Calculated properties

formula & space group & system & functional & volume per atom [Å3/atom] & measured \\
\hline
Heusler ScNi$_2$Ga & - & - & LDA & 12.8 & volume 13.67 Å³/atom (diffraction) \\
TaSiC2 & R3m & - & PBEsol & 12.1 & - \\
Ag3Sn & P-3m1 & - & CHGNet 0.3.0 (machine-learned potential) & 20.4 & Ag3Sn (Pmmn): volume 18.49 Å³/atom (diffraction) \\
bcc K & - & +2% axial strain in the [110] direction & r2SCAN & 76.6 & unstrained K (Im-3m): volume 72.23 Å³/atom (78 K, diffraction) \\
AuInBi & P4/nmm & - & r2SCAN & 26.5 & - \\
SnGeO$_4$ & Cmmm & - & PBEsol & 10.8 & - \\
In$_2$Cu & P$\bar{3}$m1 & - & r2SCAN & 20.5 & - \\
GaAl$_3$N$_4$ & I$\bar{4}$2m & - & PBEsol & 10.7 & - \\